DFT results

| compound | space group | case | theory | result | experiment |
|---|---|---|---|---|---|
| defect chalcopyrite HgGa2Se4 | - | - | DFT-HSE06 | calculated E_g 1.90 eV | band gap 1.95 eV |
| O5 Ti2 V1 | Cmcm | - | r2SCAN+U | bulk modulus K 191 GPa | - |
| δ-SrSiO3 | - | - | G0W0@r2SCAN, before the exciton | calculated QP gap E_g (G₀W₀, no e–h interaction) 7.56 eV | - |
| chalcopyrite CuInSe2 | I-42d | - | DFT-r2SCAN | shear modulus 23 GPa; Young's modulus 62 GPa | shear modulus 21.81 GPa (polycrystal, 295 K, from pulse-echo speeds of sound), Young's modulus 68.8 GPa (chalcopyrite, ultrasound) |
| C3 Ti1 Zr2 | P-3m1 | - | DFT-r2SCAN | shear strain at peak stress 22 %; τ_ideal on (001) along [100] 30.2 GPa | - |
| Cu2 O4 Y1 | C2/c | - | spin-polarised G0W0@HSE06 | HSE06+G0W0 offset of the lowest empty d level above the conduction band minimum 0.00 eV | - |
| TiCu3 | Pmmn | (001) surface | DFT-r2SCAN | surface formation energy 1.93 J m-2 | - |
| ZrNI | R-3m | - | r2SCAN+rVV10 | shear modulus 26 GPa; Young's modulus 68 GPa | - |
| Hg2 Se2 Te1 Zn1(010) surface | Cmc2_1 | - | r2SCAN+rVV10 | surface formation energy 0.29 J m-2 | - |
| Cr1 S6 Zr3 | R-3 | - | DFT-r2SCAN | shear modulus 43 GPa; Young's modulus 103 GPa | - |
| Al3 Ba3 N5 | P-1 | - | r2SCAN+rVV10 | density 5.29 g/cc; energy above the convex hull of competing phases 40 meV/atom; E_coh per atom 5.05 eV/atom | - |
| ZnAl2O4 spinel | - | - | DFT-r2SCAN | density 4.62 g/cc; energy above the convex hull of competing phases -66 meV/atom; E_coh per atom 5.76 eV/atom | density 4.55 g/cm³ (gahnite) |
| Ir1 Mn5(110) surface | Cmmm | - | DFT-r2SCAN | surface formation energy 1.96 J m-2 | - |
| Cs1 K2 Sb1 | Fm-3m | - | r2SCAN+rVV10 | volume 39.0 Å³ per atom | - |
| As2 Co1 O6 | P-31m | - | DFT-HSE06 | largest atom-resolved magnetic moment 2.69 μB; spontaneous magnetization 0.00 T; energy gain of the FM state over the most stable alternative spin configuration -6 meV per magnetic atom | ordered moment 2.66 μB (for Co, low-temperature neutron powder diffraction) |
| TiAl3-type TaNi3 | - | - | a learned potential, at 300 K with vibrations, on a structure that the potential relaxed and DFT didn't | vibrationally corrected equilibrium volume at 300 K (machine learning interatomic potential) 12.19 Å³ per atom | volume 12.26 Å³/atom (diffraction) |